formula	space group	case	measured	method	remark	ε<sub>s</sub>
scandium indium yttrium nitride ScIn<sub>2</sub>YN<sub>4</sub>	C2/m	-	-	DFT-PBEsol	-	49
sodium silver hafnium sulfide NaAg<sub>3</sub>HfS<sub>4</sub>	P-43m	applied [001]–[110] shear of +3.38%	-	DFT-PBEsol	-	7
SrCu2O2	I41/amd	+1% uniaxial strain along [001]	-	DFT (r2SCAN)	-	13
magnesium yttrium hafnium oxide MgY<sub>2</sub>HfO<sub>6</sub>	R3	-	-	DFT-PBEsol	-	16
scandium indium gold oxide Sc<sub>2</sub>InAuO<sub>6</sub>	P-1	-	-	DFT-PBEsol	-	16
Ga<sub>4</sub>CO<sub>4</sub>	I-4	-	-	DFT (r2SCAN)	-	8
Na<sub>3</sub>WO<sub>3</sub>F<sub>3</sub>	R3	+2.4% strain along the [0001] axis, no transverse cell relaxation	-	DFT-PBEsol	-	7
zinc-blende strontium oxide	-	-	SrO (Fm-3m): static permittivity 13	DFT (r2SCAN)	-	7
RbKCa2P2	P4mm	-	-	DFT-PBEsol	-	14
gallium tantalum niobium oxide Ga<sub>2</sub>TaNbO<sub>8</sub>	Cm	-	-	DFT-PBEsol	-	15
cesium magnesium gold selenide CsMgAuSe<sub>2</sub>	P2/c	-	-	DFT-PBEsol	doubtful: it relaxed to a cell whose proportions differ from the given one's by over 8%	10
potassium lithium aluminum hydride K<sub>2</sub>LiAlH<sub>6</sub>	Fm-3m	(001)-plane biaxial strain: +1.6%	-	r2SCAN+D3(BJ)-ATM	-	9
Mg<sub>6</sub>SO<sub>3</sub>Se<sub>2</sub>	P1	(100)-plane biaxial strain: +1%	-	DFT (r2SCAN)	-	8
monoclinic hafnium molybdate	C2/c	+2% biaxial strain in (001), no Poisson relaxation	-	DFT-PBEsol	-	14
Ca<sub>2</sub>BiSbO<sub>6</sub>	R3	-	-	DFT-PBEsol	-	19
BaCdOS	P6<sub>3</sub>mc	-	-	DFT-PBEsol	-	12
ScN	R3m	-	ScN (Fm-3m): static permittivity 29.5 (film, spectroscopic ellipsometry)	DFT (r2SCAN)	-	13
cesium cadmium zirconium oxide Cs<sub>2</sub>CdZrO<sub>4</sub>	I-4	-	-	DFT-PBEsol	-	13
CaInO2Br	C2/m	-	-	DFT-PBEsol	-	11
BaSr<sub>5</sub>Si<sub>2</sub>O<sub>10</sub>	Fmm2	(001)-plane biaxial strain: -2.4%	-	DFT-PBEsol	-	21
zinc zirconium lead oxide ZnZrPbO<sub>5</sub>	P-1	-	-	DFT (r2SCAN)	-	30
CaGe<sub>4</sub>O<sub>9</sub>	C2	(010)-plane biaxial strain: -0.5%	-	DFT (r2SCAN)	-	12
calcium thorium sulfide Ca<sub>2</sub>ThS<sub>4</sub>	Cmmm	-	-	r2SCAN+D3(BJ)-ATM	-	11
lithium vanadium fluoride LiVF<sub>6</sub>	C2/m	uniaxial strain ε = -2.4% along [001]	-	DFT (r2SCAN)	-	7
RbLaSSe	R3m	-	-	DFT-PBEsol	-	13
barium zirconium tin oxide Ba<sub>2</sub>ZrSnO<sub>6</sub>	Fm-3m	-	-	DFT-PBEsol	-	29
zirconium titanium platinum silicide ZrTiPt<sub>2</sub>Si<sub>2</sub>	P-4m2	-	-	r2SCAN+D3(BJ)	-	20
rock-salt CaO	Fm-3m	-0.8% biaxial strain in the (111) plane	unstrained CaO (NaCl type, Fm-3m): static permittivity 11.8	N12	-	16
MgCdSi<sub>2</sub>As<sub>4</sub>	I-4	uniaxial strain ε = -1.2% along [110]	-	DFT (r2SCAN)	-	12
gallium aluminum nitride GaAl<sub>2</sub>N<sub>3</sub>	Cc	-	-	DFT-PBEsol	-	9
BaPtSeO6	P312	-	-	DFT-PBEsol	-	11
strontium gallium scandium sulfide SrGaScS<sub>4</sub>	P4/nbm	same cell size and shape as SrGaAlS<sub>4</sub>	-	DFT (r2SCAN)	-	10